Computed values

r2SCAN+rVV10 gives YF3 [Immm] a calculated smallest direct gap of 7.781 eV.
r2SCAN+rVV10 predicts that tin monoxide (SnO) [Cmc21, No. 36] has a calculated smallest direct gap of 1.844 eV. In experiments on SnO (P4/nmm), the smallest direct gap is 2.27 eV.
DFT-PBEsol predicts that tantala (Ta2O5) [Cmmm, No. 65] (+2% biaxial strain in the (100) plane) has a calculated smallest direct gap of 2.641 eV. In the lab, unstrained Ta2O5 (Amm2) shows a band gap of 4.0 eV (powder, diffuse reflectance).
GLLB-SC gives a 2D sheet of In6Se5S (+1.2% biaxial strain in its plane) a calculated smallest direct gap of 2.747 eV.
PBE0 predicts that BaFCl [F-43m, No. 216] has a calculated smallest direct gap of 8.646 eV.
HSEsol gives Tl2Au2SnS4 [Ibam, No. 72] a calculated smallest direct gap of 1.973 eV.
DFT-PBEsol predicts that YLuAl2O6 [I-42m, No. 121] (on the lattice of LaLuAl2O6) has a calculated smallest direct gap of 3.655 eV.
DFT-PBE predicts that w-aluminum nitride (+1.12% shear strain between [1-100] and [0001]) has a calculated smallest direct gap of 4.045 eV. Experimentally, unstrained AlN (wurtzite, P63mc) has a band gap of 5.9 eV (300 K).
rSCAN predicts that a 2D sheet of SnSSe has a calculated smallest direct gap of 1.725 eV.
TASK gives Sr2HfZrO6 [P21/c, No. 14] (+2.4% biaxial strain in the (001) plane) a calculated smallest direct gap of 4.882 eV.
HSE06@PBE predicts that GaAl3N4 [P-4m2, No. 115] (-3.6% biaxial strain in the (110) plane, other dimensions held) has a calculated smallest direct gap of 4.606 eV. Measurements on Al0.75Ga0.25N (alloy, wurtzite, P63mc) find a band gap of 5.25 eV (film, 300 K, deep-UV photoluminescence).
B3LYP gives Hg3SSeTe [Imm2, No. 44] a calculated smallest direct gap of 0.363 eV.
PBE0 predicts that cubic indium nitride has a calculated smallest direct gap of 0.988 eV. In the lab, it shows a band gap of 0.61 eV (zincblende, direct).
DFT-PBEsol predicts that Ca3CdO4 [Cmmm] (-0.5% uniaxial strain along [100]) has a calculated smallest direct gap of 2.830 eV.
PBE0@PBE predicts that InGaN2 [Pmn21, No. 31] has a calculated smallest direct gap of 1.954 eV. In experiments on In0.5Ga0.5N (alloy, wurtzite, P63mc), the band gap is 1.75 eV (film, 295 K, optical absorption).
PBE+D3(BJ) predicts that CdB2I8 [P-3m1] has a calculated smallest direct gap of 0.631 eV.
HSE03 gives InAlP2 [R3m, No. 160] (+1.2% uniaxial strain along [11-20]) a calculated smallest direct gap of 2.024 eV. When In0.5Al0.5P (zincblende random alloy, F-43m) is measured, the smallest direct gap is 2.6 eV (film, low-temperature optical absorption).
DFT-PBE gives HfZrSi2O8 [I-4, No. 82] (+2% uniaxial strain along [001], other dimensions held) a calculated smallest direct gap of 4.528 eV.
GW (G0W0@PBEsol) gives galena (lead(II) sulfide) [Fm-3m, No. 225] a calculated smallest direct gap of 0.752 eV. Measurements on PbS (Fm-3m) find a smallest direct gap of 0.41 eV (rocksalt, 300 K).
DFT-PBE predicts that LiCa4GaAs4 [Cm, No. 8] (+2.4% uniaxial strain along [001]) has a calculated smallest direct gap of 0.265 eV.
vdW-DF-cx gives CdZnSe2 [R3m, No. 160] (-1% biaxial strain in the (0001) plane) a calculated smallest direct gap of 0.781 eV. In the lab, unstrained CdZnSe2 (alloy, F-43m) shows a band gap of 2.1 eV (experimental value quoted from Adachi's 2009 compilation).
hybrid DFT (HSE06) predicts that SiO2 [C2/c] (-4.5% uniaxial strain along [010]) has a calculated smallest direct gap of 7.623 eV. Measurements on unstrained SiO2 (P42/mnm) find an optical gap of 8.75 eV (single crystal, 290 K, optical absorption threshold).
hybrid DFT (HSE06) gives GeSi11 [Pmm2] (+3% uniaxial strain along [010], other dimensions held) a calculated smallest direct gap of 0.970 eV.
DFT (LDA) gives MgPbGe2N4 [Cm] a calculated smallest direct gap of 1.155 eV.